Computed values

[GGA-PBEsol] Ta2TiSiC4 in P3m1: bulk modulus = 200 GPa
[GGA-PBEsol] HfZr7C4N in R3m: bulk modulus = 167 GPa
[HSE] In3Al2As2Sb3 in Cm, -2% equibiaxial strain in (001): computed band-gap energy = 0.85 eV
[r²SCAN] SrZn4Sn in F-43m: DOS within ~0.2 eV of EF = 0.445 states/eV per atom
[rev-vdW-DF2] Na2PdSe2 in Cmc2_1 (remark: doubtful: it includes the strain energy of another functional's geometry): formation energy per atom = -0.80 eV/atom
[MGGAC] MnC2N2S2 in C2/m, moments aligned ↑↑↓: maximum spin magnetic moment on a single atom = 4.471 μ_B [lab value: MnC2N2S2 (C2/m): ordered moment = 4.02 μB (for Mn, at 1.5 K, by neutron diffraction, on a powder)]
[PBEsol+D3(BJ)] Ca6Cd2N in Fm-3m, +1% biaxial strain in the (111) plane: DOS within ~0.2 eV of EF = 0.830 states/eV per atom
[vdW-DF-cx] Co2Cu3Au3 in P2/m: DOS within ~0.2 eV of EF = 0.798 states/eV per atom, spin polarization around the Fermi energy = -63.99 %, maximum spin magnetic moment on a single atom = 1.718 μ_B
[MACE-MPA-0 (machine-learned potential)] Fe3Co3Pd2 in P4mm, pressurized to 9 GPa: mean atomic volume = 12.1 Å3/atom
[r²SCAN] GaSeS in P1 (remark: doubtful): average high-frequency dielectric constant = 6.452, static refractive index n(0) averaged over directions = 2.540
[GGA-PBEsol] CsEuTe2 in P6_3/mmc, +2.4% uniaxial deformation along [0001], cell otherwise fixed: average nearest-neighbor distance ⟨dNN⟩ = 3.328 Å, minimum first-shell distance around Cs = 3.820 Å, first-shell Cs bond distance (max.) = 3.820 Å
[PET-OMat-S (machine-learned potential)] Au3Cd in I4/mmm, -2% uniaxial strain along [110]: mean atomic volume = 18.5 Å3/atom [lab value: unstrained Au3Cd (P4/mmm): volume = 17.46 Å³/atom (diffraction)]
[HSEsol] zircon (ZrSiO4), -1% equibiaxial strain in (110): computed lowest direct band-gap energy E_dir = 6.728 eV
[GGA-PBEsol] MnCoGe in Pnma, +2.25% [100]/[001] shear strain: magnetic moment = 1.21 Bohr magnetons per atom [lab value: unstrained MnCoGe (orthorhombic TiNiSi-type, Pnma): saturation moment per atom = 1.287 μB (literature measurement)]
[GGA-PBEsol] MnFe4Co2Pd in I4/mmm: formation energy per atom = 0.12 eV/atom
[PET-OMAD-S (machine-learned potential)] Cu2In3Sn in Cmmm: wavenumber of the lowest-lying optical phonon at the Brillouin zone centre (negative if imaginary) = -46.87 cm⁻¹
[r²SCAN] PbSn2ZnTe4 in Pmm2: density ρ = 6.620 g/cm^3, average nearest-neighbor distance ⟨dNN⟩ = 2.959 Å, cell length a = 4.417 Å, b lattice parameter = 6.338 Å, cell length c = 9.142 Å, mean radius of the first coordination shell around the tellurium site = 3.146 Å
[r²SCAN] cubic BaNbO3, +1% equibiaxial strain in (111): mean atomic volume = 13.9 Å3/atom [lab value: unstrained BaNbO3 (Pm-3m): volume = 13.18 Å³/atom (diffraction)]
[HSE] Ag4SnSiS2Te4 in Cm, uniaxial strain ε = +2.4% along [010]: mean atomic volume = 28.9 Å3/atom
[LDA] L12 TiPd3, +2.4% biaxial strain in (111), no Poisson relaxation: wavenumber of the lowest-lying optical phonon at the Brillouin zone centre (negative if imaginary) = 117.7 cm⁻¹
[GGA-PBEsol] Cu3Sn in P6_3/mmc, +2.4% equibiaxial strain in (11-20): computed band-gap energy = 0.00 eV [lab value: unstrained Cu3Sn (Cmcm): band gap = 0 eV (metallic, no gap)]
[r2SCAN+SOC] TaMoRh8 in Cmmm, +2% equibiaxial strain in (001): DOS within ~0.2 eV of EF = 1.078 states/eV per atom
[GGA-PBEsol] Hf2FeIr in P4/mmm: mean atomic volume = 16.1 Å3/atom
[optB88-vdW] PbMnC2O6 in R-3m (remark: doubtful: it includes the strain energy of another functional's geometry): formation energy per atom = -1.53 eV/atom